crystal, symmetry, case, method, calculated energy band gap [eV], measured
La2NiZn, Amm2, +3% biaxial strain in the (001) plane, HISS, 0.00, -
KAuTe, "F-43m, No. 216", -, HSE, 0.00, -
Bi3SbS3Te3, "Pm, No. 6", -, r²SCAN+D3(BJ), 0.66, -
γ-GaSe, "R3m, No. 160", +2.4% uniaxial strain along [1-100], r²SCANh, 1.68, unstrained GaSe (R3m): band gap 2.0 eV
RbBa2TaO5, "Immm, No. 71", on the lattice of RbSr2TaO5, GGA-PBEsol, 3.41, -
ZnAl2GeO6, "R3, No. 146", -, GW (G0W0 from HSE06), 6.77, -
MgTiAu2, "P63/mmc, No. 194", on the lattice of MgScAu2, HSE, 0.00, -
HfZrCSe, "P-6m2, No. 187", -, HSE, 0.00, -
CsZnAs, "C2/m, No. 12", at 1 GPa, r²SCAN0, 2.72, -
InAl2P3, "P3m1, No. 156", -, WC, 1.16, -
MgZn2S2Te, "Imm2, No. 44", -, GLLB-SC, 2.25, -
Pt4S3Se2Te3, "P3m1, No. 156", -, HSE, 0.00, -